Within DD-r2SCANH, alpha-CdSO4 is found to have a calculated band gap of 7.34 eV.

CaAg4P2 in Cmmm was studied in DFT (PBEsol), where its elastic Debye temperature equals 272.2 K.

PtPd2Ga in P4/mmm was studied in PET-MAD-S 1.6 (machine-learned potential), where its elastic constant C44 equals 81.23 GPa, its Poisson's ratio (Hill average) equals 0.359, its longitudinal speed of sound in a polycrystal equals 4.269 km/s, its transverse speed of sound in a polycrystal equals 2.004 km/s and its elastic Debye temperature equals 273.9 K.

Within SOGGA, TiMoGe2Si2 in Amm2, #38 (-2% strain applied along the [001] axis) is found to have a volume of 14.1 Å³/atom.

ordered Sc0.2Ga0.4Al0.4N in R3m, #160 was studied in r2SCAN meta-GGA, where its lowest optical phonon at the zone centre (negative if imaginary) equals 65.41 cm⁻¹.

GaAl3AsSb3 in R3m was studied in evGW@r2SCAN, where its calculated smallest direct gap equals 1.254 eV.

Y3CuIn2Al3 in P-62m, #189 was studied in MS0, where its calculated band gap equals 0.00 eV.

B5N4As in I-4, #82 was studied in DFT (PBEsol), where its static dielectric constant equals 8.3.

Within HSE06 hybrid DFT, Ag3BiS4 in I-42m, #121 (constrained to the Ag3BiSe4 lattice) (remark: without LO-TO splitting) is found to have a highest zone-center phonon frequency of 274 cm-1.

Within DFT (PBEsol), TaRuAs in F-43m is found to have an elastic constant C44 of 83.19 GPa, a Poisson's ratio (Hill average) of 0.348, a longitudinal speed of sound in a polycrystal of 5.132 km/s, a transverse speed of sound in a polycrystal of 2.478 km/s and an elastic Debye temperature of 321.4 K.

ZrNiSi4 in R-3m, #166 was studied in PET-OMAD-S (machine-learned potential), where its elastic constant C44 equals 88.02 GPa, its Poisson's ratio (Hill average) equals 0.277, its longitudinal speed of sound in a polycrystal equals 6.912 km/s, its transverse speed of sound in a polycrystal equals 3.840 km/s and its elastic Debye temperature equals 511.4 K.

h-MgO was studied in AM05, where its calculated band gap equals 3.49 eV. Measurements on MgO (NaCl type, Fm-3m) find a band gap of 8.0 eV.

ordered Ga0.5Al0.5Sb in R3m, #160 was studied in RPA@r2SCAN, where its formation energy equals -0.27 eV/atom.

Within rev-vdW-DF2, Mg2CdPd3Zn2 in Immm is found to have a density of states within about 0.2 eV of the Fermi level of 0.281 states/eV per atom.

SnMoS4 in Amm2, #38 was studied in optB88-vdW, where its formation energy equals -0.48 eV/atom.

Within HSE06 hybrid DFT, Rb2PdBr4 in I4/mmm, #139 is found to have a calculated smallest direct gap of 2.885 eV.

3R-InSe (at 4 gigapascals) was studied in rev-vdW-DF2, where its lowest optical phonon at the zone centre (negative if imaginary) equals 40.69 cm⁻¹, its mean lattice thermal conductivity at 300 K equals 6.161 W/(m K), its lattice thermal conductivity across the c axis at 300 K equals 7.080 W/(m K), its lattice thermal conductivity along the c axis at 300 K equals 4.322 W/(m K) and its mean lattice thermal conductivity at 300 K with a single isotope of each element equals 6.253 W/(m K). Experimentally, InSe (R3m) at ambient pressure has a thermal conductivity of 0.76 W/(m K) (along c, 295 K, time-domain thermoreflectance). Experimentally, InSe (γ, R3m) at ambient pressure has a thermal conductivity of 10.42 W/(m K) (in the basal plane) and a thermal conductivity of 0.76 W/(m K) (along c).

CuAlSTe in Cc, #9 (+3% biaxial strain in (001), no Poisson relaxation) was studied in evGW@r2SCAN, where its calculated band gap equals 2.02 eV.

Within DFT (PBEsol), YScCdAg in P4mm, #99 (remark: doubtful) is found to have a phonon-limited resistivity at 300 K of 44.9 μΩ cm.

Co2LiSn in Fm-3m was studied in DFT (PBEsol), where its elastic constant C44 equals 100.9 GPa, its Poisson's ratio (Hill average) equals 0.281, its longitudinal speed of sound in a polycrystal equals 5.458 km/s, its transverse speed of sound in a polycrystal equals 3.014 km/s and its elastic Debye temperature equals 430.6 K.

Within HSE06 hybrid DFT, Pd5Sn in R32, #155 is found to have a density of states within about 0.2 eV of the Fermi level of 0.414 states/eV per atom, a shear modulus (Hill average) of 43.72 GPa, a Young's modulus (Hill average) of 120.6 GPa, an elastic constant C11 of 237.2 GPa, an elastic constant C12 of 154.4 GPa and an elastic constant C13 of 112.2 GPa.

Cd3Mg2SeTe4 in I-4m2 was studied in PBEsol+U, where its mean electron effective mass equals 0.09 m_e.

ScO2 in P-1, #2 ([001] axis strained by +3%, remaining dimensions unchanged) was studied in MACE-MPA-0 (machine-learned potential), where its energy relative to the unstrained cell equals 5.458 meV/atom and its uniaxial stress, positive in tension equals 4.824 GPa.

Within r2SCAN meta-GGA, VRuAs in F-43m is found to have a lattice constant a of 5.755 Å, a density of 7.908 g/cm³ and a mean distance to the nearest neighbour of 2.492 Å.

AgHg2InS4 in I-42m, #121 was studied in PET-MAD-S 1.6 (machine-learned potential), where its formation energy equals -0.41 eV/atom.

LaGe2 in R-3m, #166 was studied in r2SCAN meta-GGA (remark: doubtful: two programs disagree under PBEsol), where its lattice constant c equals 16.50 Å.

Within SevenNet-0 (machine-learned potential), TiZrNi in I4mm, #107 is found to have an elastic constant C44 of 23.68 GPa, a Poisson's ratio (Hill average) of 0.413, a longitudinal speed of sound in a polycrystal of 4.660 km/s, a transverse speed of sound in a polycrystal of 1.793 km/s and an elastic Debye temperature of 236.3 K.

Within HSE06 hybrid DFT, ordered Mg0.5Zn0.5O in P3m1, #156 ([0001] axis strained by +4.5%, remaining dimensions unchanged) is found to have a calculated band gap of 3.31 eV. In experiments on Mg0.5Zn0.5O (alloy), the band gap is 4.5 eV (film, metastable solid solution).

Within optB88-vdW, LiAuP2 in C2/m, #12 is found to have a calculated band gap of 0.25 eV.

BaRh2In in R-3m, #166 was studied in DFT (PBEsol), where its density of states within about 0.2 eV of the Fermi level equals 0.738 states/eV per atom, its mean Fermi velocity equals 3.625 10⁵ m/s, its shear modulus (Hill average) equals 27.67 GPa, its Young's modulus (Hill average) equals 73.13 GPa, its elastic constant C11 equals 175.0 GPa and its elastic constant C12 equals 85.24 GPa.

Ti2Pt2S3Se5 in Pm (+1.5% uniaxial strain along [001]) was studied in optB86b-vdW, where its calculated band gap equals 0.00 eV.

InAl2P3 in I-4m2, #119 (+3% strain applied along the [001] axis) was studied in DFT (PBEsol), where its lowest optical phonon at the zone centre (negative if imaginary) equals 85.67 cm⁻¹, its mean lattice thermal conductivity at 300 K equals 28.58 W/(m K), its lattice thermal conductivity across the c axis at 300 K equals 33.12 W/(m K) and its mean lattice thermal conductivity at 300 K with a single isotope of each element equals 28.64 W/(m K).